DFT results

* rhombohedral perovskite BiAlO$_{3}$, Au$_\text{Al}$, sublattice concentration 1/8: DFT (LDA) (remark: doubtful: it includes the strain energy of another functional's geometry) substitution energy 10.49 eV
* Y2C in Fd-3m, (001) surface, 5.1 Å film: DFT (LDA) work function 2.21 eV [measured: Y2C (R-3m): work function 2.9 eV (polycrystal, photoelectron spectroscopy)]
* rhombohedral NpO$_{2}$F$_{2}$ in R$\bar{3}$m, two-dimensional crystal, 1 monolayer: DFT-HSE06 largest spin moment on one atom 1.121 μB
* hexagonal CoAg in P$\bar{6}$m2, Cd$_\text{Ag}$ (next to 9 Ag and 3 Co), sublattice concentration 1/27: DFT-PBEsol density of states within about 0.4 eV of the Fermi level 0.789 states/eV per atom, spin polarisation near the Fermi level -56.37 %, net spin moment of the cell 46.06 μB, largest spin moment on one atom 1.799 μB
* Mo$_{2}$SSe$_{3}$, two-dimensional crystal: DFT-HSE06 calculated widest gap near the Fermi level 2.084 eV, calculated gap between filled and empty levels 2.084 eV
* tetragonal ZrTiZnGa (100) surface in I$\bar{4}$m2, 4.1 Å slab: PBEsol+DMFT calculated band gap 0.00 eV
* rhombohedral Zr$_{3}$NO in R$\bar{3}$, V$_\text{Zr}$ (q = 0), 30-atom supercell, referenced to the pure elements: DFT-r2SCAN formation energy 3.23 eV
* cubic Sc$_{3}$SnO in Pm$\bar{3}$m, V$_\text{Sn}$ (q = 0), cell size N$_{atoms}$ = 35: DFT (LDA) density of states within about 0.4 eV of the Fermi level 0.851 states/eV per atom
* Mg3Zn5Se4Te4 in Pm: RS-DDH+SOC calculated widest gap near the Fermi level 1.996 eV, calculated gap between filled and empty levels 1.996 eV
* LaY3Zn3Ga in R3m: r2SCAN+SOC (remark: doubtful: it includes the strain energy of another functional's geometry) formation energy -0.44 eV per atom
* cubic Pd$_{3}$In in Pm$\bar{3}$m, Fe$_\text{In}$, sublattice concentration 1/8: DFT-HSE06 (remark: doubtful: it includes the strain energy of another functional's geometry) substitution energy 1.15 eV
* kagome metal KV$_{3}$Sb$_{5}$: DFT-PBEsol density of states within about 0.4 eV of the Fermi level 0.600 states/eV per atom
* monoclinic Hg$_{2}$Zn$_{3}$Se$_{3}$Te$_{2}$ (010) surface in Cm, 6.3 Å slab: N12-SX calculated band gap 2.07 eV
* rhombohedral Nb$_{6}$Ru$_{7}$ in R$\bar{3}$m: r2SCAN+SOC density of states within about 0.4 eV of the Fermi level 1.116 states/eV per atom
* orthorhombic Fe$_{12}$B$_{5}$Si in Immm: PBEsol+DMFT largest lasting moment of a d shell in the paramagnet 1.261 μB, largest instantaneous moment of a d shell 2.112 μB
* rhombohedral CrRuFeGe in R3m, Si$_\text{Ge}$, sublattice concentration 1/8: DFT-r2SCAN (remark: doubtful) net spin moment of the cell 0.009 μB, largest spin moment on one atom 2.363 μB